Computed values

KBi5V4O18 [Cm] by PBE+U -> magnetic moment 0.00 μB/atom
Sr2MgMn2F10 [C2/m] by PBE+U -> magnetic moment 0.00 μB/atom
IrCo3 [P-6m2], +1% biaxial strain in the (0001) plane by WC -> magnetic moment 1.22 μB/atom
CuZn2As2O8 [P-1] by DFT (PBEsol) -> magnetic moment 0.08 μB/atom
antiperovskite Gd3AlC by DFT (PBE) -> magnetic moment 4.25 μB/atom
PdCrO2 [C2/m], +2% biaxial strain in the (001) plane, other dimensions held by DFT (PBEsol) -> magnetic moment 0.00 μB/atom
CoNiCu [Cm], uniaxial strain ∥ [010]: -3%, transverse dimensions constant by DFT (PBEsol) -> magnetic moment 0.70 μB/atom
Mg2CuZnO4 [Amm2] by DFT (PBE) -> magnetic moment 0.12 μB/atom
Fe3CoPt4Ni4 [Pmm2], uniaxial [100] strain of -1% by DFT (PBE) -> magnetic moment 1.25 μB/atom
MnFePtNi [Pmmm], +2.25% shear strain between [100] and [010] by DFT (PBE) -> magnetic moment 0.00 μB/atom
NbMnSi [P-62m], (0001) biaxial strain, ε = +3% by DFT (PBEsol) -> magnetic moment 0.21 μB/atom
VHf2TaO8 [Cmm2] by r2SCAN meta-GGA -> magnetic moment 0.17 μB/atom
TiTe [F-43m] by r2SCAN meta-GGA -> magnetic moment 1.00 μB/atom
MgNiFe4O8 [R3m] by r2SCAN meta-GGA (remark: not the ground state) -> magnetic moment 1.57 μB/atom [experiment: MgNiFe4O8 (alloy, Fd-3m): saturation moment per atom 0.2132 μB (nanostructure, 5 K, SQUID saturation magnetization)]
alpha-BiFeO3, at a pressure of 4.5 GPa by PBEsol+U -> magnetic moment 0.00 μB/atom [experiment: BiFeO3 (perovskite): saturation moment per atom 0.01 μB (in a saturating field, 5 K, weak ferromagnetism of canted antiferromagnet, epitaxial film, SQUID magnetometry)]
dhcp Co by vdW-DF-cx -> magnetic moment 1.59 μB/atom [experiment: Co (phase not stated): saturation moment per atom 1.72 μB (at absolute zero)]